First-principles data

Compound, Space group, measured, Method, Volume [Å³ per atom]
potassium nickel phosphate, "Pna2_1, no. 33", volume = 14.12 Å³/atom (diffraction), r2SCAN+U, 14
RbK2TbV2O8, "P-3m1, no. 164", volume = 17.04 Å³/atom (diffraction), r2SCAN, 17
ordered CuIn0.5Ga0.5S2, "I-42m, no. 121", -, r2SCAN, 20
B1 magnesium telluride, -, MgTe (P63mc): volume = 33.00 Å³/atom (diffraction), r2SCAN, 26